{"compound": "SnCdK₂I₆", "space_group": "#146", "method": "AM05", "E_f [eV/atom]": -1.06}
{"compound": "Zr2NbRh2", "space_group": "Immm", "system": "on the lattice of Zr2NbCo2", "method": "r²SCAN", "density of states N(E) averaged over approximately E_F ± 0.2 eV [states/eV per atom]": 0.755, "Voigt–Reuss–Hill shear modulus [GPa]": 50.44, "aggregate Young's modulus Y (VRH) [GPa]": 142.3, "Hill-averaged Poisson ratio": 0.410, "polycrystalline longitudinal sound velocity [km/s]": 5.912, "transverse elastic wave velocity in the polycrystal [km/s]": 2.306}
{"compound": "H2CdF4", "space_group": "C2/m", "system": "at 2.5 GPa", "method": "TASK", "effective mass of electrons [m0]": 0.58}
{"compound": "Sb", "space_group": "Im-3m", "system": "at 4 GPa", "method": "HSEsol", "theoretical band gap E_g [eV]": 0.00, "measured": "Sb (amorphous) at ambient pressure: band gap 0.1 eV"}
{"compound": "K₄CuAgSbBi", "space_group": "#8", "system": "+1% [001] uniaxial strain", "method": "r²SCAN", "longest Ag–X distance (X = first-shell neighbor) [Å]": 3.338, "average transverse strain [%]": -0.272}
{"compound": "SnMgF₆", "space_group": "#225", "method": "GGA-PBEsol", "average volume per atom [Å3/atom]": 15.5}
{"compound": "NbHfSrNaO₆", "space_group": "#216", "method": "mBJ", "theoretical minimum direct band gap [eV]": 3.585}
{"compound": "M'-type TaYO₄", "method": "HSE06+BSE", "binding energy of the first direct exciton [eV]": 1.130, "photon energy of the first optically allowed exciton resonance [eV]": 5.499, "n at 589 nm including e–h interaction": 2.183}
{"compound": "BiCeTe", "space_group": "#129", "system": "-4.5% (100) biaxial strain", "method": "r²SCAN", "remark": "doubtful: the cells may be in different spin or electronic states, so their differences needn't come from the stated change", "density of states N(E) averaged over approximately E_F ± 0.2 eV [states/eV per atom]": 1.757, "spin polarization around the Fermi energy [%]": 86.65, "highest spin moment of any atom [μ_B]": 0.804}
{"compound": "SiSe₂", "space_group": "#164", "system": "-3% [112̄0] uniaxial strain", "method": "HSE06+D3", "theoretical band gap E_g [eV]": 0.79, "measured": "unstrained SiSe2 (phase not stated): band gap 2.4 eV"}
{"compound": "TaRu2Ni3Al4", "space_group": "P4mm", "method": "SevenNet-0 (machine-learned potential)", "E_f [eV/atom]": -0.68}
{"compound": "CoMn₅Si₆", "space_group": "#71", "method": "GGA-PBEsol", "remark": "not the ground state", "calculated density [g/cm^3]": 5.302, "mean NN distance [Å]": 2.385, "lattice parameter along the a axis [Å]": 4.877, "lattice parameter b [Å]": 7.710, "c [Å]": 8.365, "average nearest-neighbor distance at the 6-coordinate Si site [Å]": 2.397}
{"compound": "BiScO₄", "space_group": "#65", "system": "under an applied pressure of 4 GPa", "method": "DSH", "theoretical minimum direct band gap [eV]": 2.998}
{"compound": "ScY₃O₆", "space_group": "#148", "method": "DFT-LDA", "remark": "doubtful: it includes the strain energy of another functional's geometry", "E_f [eV/atom]": -3.95}
{"compound": "AlIrNbLi", "space_group": "#111", "system": "+1.6% (100) biaxial strain", "method": "r²SCAN", "density of states N(E) averaged over approximately E_F ± 0.4 eV [states/eV per atom]": 0.211, "E(ε) − E(0) [meV per atom]": 5.715, "direction-averaged in-plane stress σ_ip (positive for tension) [GPa]": 3.828}
{"compound": "Ga5N2PBi2", "space_group": "R3m", "method": "SOGGA", "remark": "doubtful: it includes the strain energy of another functional's geometry", "E_f [eV/atom]": -0.05}
{"compound": "Mo₈W", "space_group": "#139", "method": "PET-OMat-S (machine-learned potential)", "Voigt–Reuss–Hill shear modulus [GPa]": 114.8, "aggregate Young's modulus Y (VRH) [GPa]": 298.9, "second-order elastic constant C11 [GPa]": 443.1, "second-order elastic constant C12 [GPa]": 156.9, "second-order elastic constant C13 [GPa]": 156.4, "second-order elastic constant C33 [GPa]": 443.4}
{"compound": "Sn₄Co₂Ag", "space_group": "#166", "method": "PET-OMat-S (machine-learned potential)", "average volume per atom [Å3/atom]": 20.2}
{"compound": "KSrHgSb", "space_group": "P-43m", "method": "PBEsol+D3", "theoretical band gap E_g [eV]": 0.96}
{"compound": "Sn₂Ag₃Sb", "space_group": "#123", "system": "constrained to the Cu₃Sn₂Sb lattice", "method": "r²SCAN", "remark": "doubtful", "density of states N(E) averaged over approximately E_F ± 0.2 eV [states/eV per atom]": 0.339}
{"compound": "CoFe7", "space_group": "Fm-3m", "method": "PBEsol+DMFT", "largest screened d-shell local moment in the paramagnetic phase [μ_B]": 0.709, "largest instantaneous d-shell magnetic moment [μ_B]": 1.951, "quasiparticle mass enhancement factor m*/m_b": 1.953}
{"compound": "Rh3NiAl6", "space_group": "Amm2", "method": "DFT-LDA", "density of states N(E) averaged over approximately E_F ± 0.2 eV [states/eV per atom]": 0.445}
{"compound": "SnMnLi₂Se₄", "space_group": "#82", "method": "GGA-PBEsol", "theoretical band gap E_g [eV]": 1.09, "measured": "SnMnLi2Se4 (orthorhombic): band gap 2.03 eV"}
{"compound": "PdOF3", "space_group": "C2/m", "method": "PBEsol+DMFT", "remark": "doubtful: the run may have ended in a false, metastable or unconverged electronic or spin state", "largest screened d-shell local moment in the paramagnetic phase [μ_B]": 1.707, "largest instantaneous d-shell magnetic moment [μ_B]": 1.785}
{"compound": "Sn3Ge5S8", "space_group": "Cm", "system": "Cm order with 12% unlike pairs", "method": "GGA-PBEsol", "calculated density [g/cm^3]": 4.851, "mean NN distance [Å]": 2.615, "lattice parameter along the a axis [Å]": 6.816, "lattice parameter b [Å]": 3.855, "c [Å]": 25.50, "conventional unit-cell parameter β [°]": 94.39}
{"compound": "Ta3Cr7FeAl", "space_group": "P3m1", "method": "SevenNet-0 (machine-learned potential)", "E_f [eV/atom]": -0.22}
{"compound": "MoAs2", "space_group": "C2/m", "system": "+3.6% biaxial strain in the (001) plane, other dimensions held", "method": "r²SCAN", "mean NN distance [Å]": 2.614, "shortest center-to-vertex distance in the As coordination polyhedron [Å]": 2.552, "longest As–X distance (X = first-shell neighbor) [Å]": 3.049}
{"compound": "VCu3", "space_group": "Fm-3m", "method": "rev-vdW-DF2", "average volume per atom [Å3/atom]": 12.1}
{"compound": "BiO₂", "space_group": "#136", "system": "Imma input geometry", "method": "GGA-PBEsol", "theoretical band gap E_g [eV]": 0.00, "measured": "BiO2 (C2/c): optical gap 2.0 eV (at an unstated temperature)"}
{"compound": "VTi2SiC4", "space_group": "P3m1", "method": "MS1", "theoretical band gap E_g [eV]": 0.00}
{"compound": "AuNi", "space_group": "#166", "system": "constrained to the PdAu lattice", "method": "WC", "density of states N(E) averaged over approximately E_F ± 0.2 eV [states/eV per atom]": 1.518, "Fermi-surface average of v_F [10⁵ m/s]": 2.613, "spin polarization around the Fermi energy [%]": -72.76, "highest spin moment of any atom [μ_B]": 0.589}
{"compound": "RhC₆N₆H₃", "space_group": "#162", "method": "revTPSS", "hole effective mass (harmonic mean over directions) [m0]": 2.902}